vdW-DF-cx gives TaGe [F-43m] (pressurized to 4 GPa) a volume of 23 Å³ per atom.
PET-OMat-S (machine-learned potential) predicts that Cd3Hg2S2Te3 [Cm] (-3% (001) biaxial strain) has a volume of 31 Å³ per atom.
PBEsol predicts that MgVO3 [Pm-3m] has a volume of 10 Å³ per atom. In the lab, MgVO3 (Cmmm) shows a volume of 13.88 Å³/atom (diffraction).
PET-OMat-S (machine-learned potential) predicts that FeMn2Pt [Pmmm] (remark: not the ground state) has a volume of 12 Å³ per atom.
RPBE predicts that eta-Hf3N2 (-2% uniaxial deformation along [0001]) has a volume of 14 Å³ per atom.
PBEsol predicts that InAlSb2 [P3m1] (+0.75% uniaxial deformation along [11-20]) has a volume of 32 Å³ per atom.
MACE-MPA-0 (machine-learned potential) gives Zr7C3N4 [C2/m] a volume of 13 Å³ per atom.
PBE+D3(BJ) gives In2Ga2AlSb5 [Imm2] (-3% (001) biaxial strain) a volume of 31 Å³ per atom.
PET-OMAD-S (machine-learned potential) predicts that hexagonal diamond Si [P6_3/mmc] (+0.8% uniaxial deformation along [0001]) has a volume of 20 Å³ per atom. In experiments on unstrained Si (Fd-3m), the volume is 20.02 Å³/atom (diffraction).
PET-OMat-S (machine-learned potential) gives BaCaVO4 [I4mm] (-1.5% (100) biaxial strain) a volume of 14 Å³ per atom.
PET-OMAD-S (machine-learned potential) gives PdTl2Si2 [P-3m1] a volume of 21 Å³ per atom.
PBEsol gives PtNi3GeSi3 [Pm] a volume of 13 Å³ per atom.
PET-OMat-S (machine-learned potential) gives Hf3Ti2N5 [R-3m] a volume of 11 Å³ per atom.
PBEsol gives YLuO3 [R3c] (-0.75% uniaxial strain along [11-20]) a volume of 14 Å³ per atom.
PBEsol gives La3FeAl2O9 [P4/mmm] (+2% uniaxial deformation along [001]) a volume of 11 Å³ per atom.
EAM (force field) gives Zr6CoAl2 [P-62m] (+3% uniaxial strain along [11-20]) (remark: doubtful: it relaxed to a cell whose proportions differ from the given one's by over 8%) a volume of 21 Å³ per atom.